DFT results

compound, space group, lab value, functional, remark, result
Rb2CO3, "P2_1/c, No. 14", -, revPBE, it relaxed far from the starting structure, cell parameter a 6.095 Å; b-axis lattice constant 10.342 Å; lattice parameter c 7.963 Å; lattice parameter β 92.40 deg
Yb2CdS4, Fd-3m, a = 11.068 Å (spinel), PBEsol, -, cell parameter a 11.009 Å
LaPt, "Cmcm, No. 63", "a = 3.974, b = 11.037, c = 4.558 Å (on the paper's own axes)", HSEsol, -, cell parameter a 3.953 Å; b-axis lattice constant 10.930 Å; lattice parameter c 4.549 Å
B2 TiRu, -, a = 3.06 Å (CsCl type), r2SCANh, -, cell parameter a 3.058 Å
Cs2Sb, "Pnma, No. 62", "a = 15.985, b = 6.319, c = 10.995 Å (diffraction, on the paper's own axes)", HSE06+D3, -, cell parameter a 15.534 Å; b-axis lattice constant 6.211 Å; lattice parameter c 11.000 Å
orthoferrite YbFeO3, -, "a = 5.557, b = 7.57, c = 5.231 Å (powder XRD, on the paper's own axes)", RPBE, -, cell parameter a 5.743 Å; b-axis lattice constant 7.540 Å; lattice parameter c 5.318 Å
K3SmGa3B12S12I, "P6_322, No. 182", "a = 12.921, c = 9.318 Å (293 K, diffraction)", HSE06+D3, -, cell parameter a 12.668 Å; lattice parameter c 9.225 Å
SrIn2O4, Pnma, "a = 9.809, b = 3.265, c = 11.449 Å (diffraction, on the paper's own axes)", HSEsol, -, cell parameter a 9.741 Å; b-axis lattice constant 3.242 Å; lattice parameter c 11.413 Å
cementite (Fe3C), -, "a = 5.084, b = 6.748, c = 4.515 Å (200 K, diffraction, on the paper's own axes)", PBEsol, -, cell parameter a 4.934 Å; b-axis lattice constant 6.681 Å; lattice parameter c 4.369 Å
RuO2, "Pa-3, No. 205", a = 4.859 Å (time-of-flight neutron powder diffraction), rVV10, -, cell parameter a 4.914 Å
C15 CeAl2, -, "a = 8.055 Å (MgCu2 type (C15 Laves), powder, X-ray diffraction)", rVV10, -, cell parameter a 7.973 Å
A15 Nb3Ge, -, a = 5.166 Å (β-W), HSE06, -, cell parameter a 5.129 Å